Simulation summary

| formula | symmetry | functional | remark | average volume per atom [Å³/atom] | measured |
|---|---|---|---|---|---|
| PtHg | P4/mmm | B3LYP | - | 18.7 | volume = 16.88 Å³/atom (diffraction) |
| bismuth oxyiodate | Pca2₁ | vdW-DF2 | - | 16.4 | volume = 14.96 Å³/atom (296 K, diffraction) |
| B2 OsTi | - | vdW-DF2 | - | 15.7 | volume = 14.47 Å³/atom (diffraction) |
| FeTe2O5Br | P21/c | BLYP | it relaxed far from the starting structure | 31.1 | volume = 16.67 Å³/atom (291 K, diffraction) |
| pyrite-type NiS2 | Pa-3 | vdW-DF-cx | - | 14.3 | volume = 15.24 Å³/atom (135 K, diffraction) |
| tungsten tetrachloride | C2/m | vdW-DF2 | - | 25.2 | - |
| L12 Al₃Li | - | BLYP | - | 17.0 | - |
| AgGdGe | P-62m | revPBE | - | 22.0 | volume = 20.92 Å³/atom (diffraction) |
| α-Al2O3 | R-3c | PBE+D3 | - | 8.6 | volume = 8.50 Å³/atom (diffraction) |
| Heusler Co₂GaTi | - | LDA | - | 11.5 | volume = 12.47 Å³/atom (diffraction) |
| lanthanum nickel carbide | Amm2 | rev-vdW-DF2 | - | 13.8 | - |
| Heusler AlMn₂V | - | r²SCAN | - | 13.9 | - |
| L21 AlCo₂Ti | - | B3LYP | - | 12.9 | - |
| Na₂O₁₁Ta₄ | R-3c | r2SCANh | - | 11.9 | volume = 11.92 Å³/atom (293 K, diffraction) |
| K₂PdSe₁₀ | Pbam | revPBE+D3 | - | 27.4 | - |
| Na | Im-3m | vdW-DF2 | - | 35.5 | volume = 37.98 Å³/atom (78 K, diffraction) |
| downeyite (selenium dioxide) | - | vdW-DF-cx | - | 14.6 | volume = 14.58 Å³/atom (139 K, diffraction) |
| FeB-type lanthanum monosilicide | - | optB86b-vdW | - | 25.2 | volume = 25.16 Å³/atom (diffraction) |
| half-Heusler BiGdPd | - | HSE06 | - | 25.3 | - |
| ulexite (NaCaB₅O₆(OH)₆·5H₂O) | - | AM05 | - | 8.4 | volume = 8.61 Å³/atom (diffraction) |
| Fe₂LuO₄ | R-3m | HSE06 | - | 12.1 | volume = 12.34 Å³/atom (diffraction) |
| cubic GaSe₈V₄ | - | vdW-DF2 | - | 22.8 | volume = 20.02 Å³/atom (diffraction) |
| CsCuS₆ | P-1 | SCAN | - | 25.7 | volume = 25.24 Å³/atom (diffraction) |
| BPt₂ | P6₃/mmc | PBE+D3 | - | 12.6 | - |